MACE-MPA-0 (machine-learned potential) run on EuMg2Bi2 (P-3m1), +2.4% biaxial strain in the (0001) plane finished: atomic volume = 32.4 Å^3/atom; vs measured: unstrained EuMg2Bi2 (P-3m1): volume = 30.90 Å³/atom (173 K, diffraction)
SevenNet-0 (machine-learned potential) run on SrH4As2O8 (P-1) finished: shear modulus (VRH average) = 18.83 GPa, Young's modulus (Voigt–Reuss–Hill average) = 48.05 GPa, Poisson's ratio (Voigt–Reuss–Hill average) = 0.276, isotropic aggregate VP = 4.290 km s⁻¹, transverse elastic wave velocity in the polycrystal = 2.386 km s⁻¹, θD from the mean sound velocity = 342.1 K